Simulation summary

TM run on Pt₉CrTi₂ (space group P4/mmm) (remark: doubtful: it includes the strain energy of another functional's geometry) finished: formation energy = -0.66 eV/atom
LDA run on Al₃CoTi₂ (space group Cmmm) (remark: doubtful) finished: formation energy = -0.40 eV/atom
PBEsol run on Pt₆Sr₂Si (space group C2/m), +1.5% uniaxial strain along [100] finished: V/N = 18.3 Å3/atom
HSE06+D3(BJ) run on C₆H₂₂Br₄N₂Sn (space group P1̄), at 4 GPa finished: computed bandgap = 5.37 eV
PBEsol run on In₈PdCe₂ (space group P4/mmm), at 2 GPa finished: highest spin moment of any atom = 0.451 μB
PET-OMat-S (machine-learned potential) run on AgTi (space group Imma) finished: V/N = 17.4 Å3/atom; vs measured: AgTi (P4/mmm): volume 17.17 Å³/atom (diffraction)
PBE0-1/3 run on Mg2Cd5STe6 (space group Cm) finished: computed bandgap = 2.90 eV
r2SCAN run on Ti₂MgHfAs₂ (space group I4mm) (remark: doubtful: the average over energy may be far from the value at the Fermi level itself, and can even change the other way) finished: electronic density of states near the Fermi level (within about 0.2 eV) = 0.856 states/eV per atom
OFR2 run on SnSbSe₂ (space group P2₁/m) finished: computed bandgap = 0.00 eV
PET-OMat-S+D3(BJ) (machine-learned potential) run on TlRhNbLi (space group F4̄3m) finished: longitudinal sound speed in the polycrystalline material = 4.593 km s⁻¹, aggregate shear-wave velocity V_S = 2.369 km s⁻¹, elastic Debye temperature θ_D = 314.7 K
HSE06+D3(BJ) run on VWS3Se (space group P3m1) finished: V/N = 17.1 Å3/atom
MACE-MPA-0 (machine-learned potential) run on AlAu₆Pd (space group P4/mmm) finished: formation energy = -0.15 eV/atom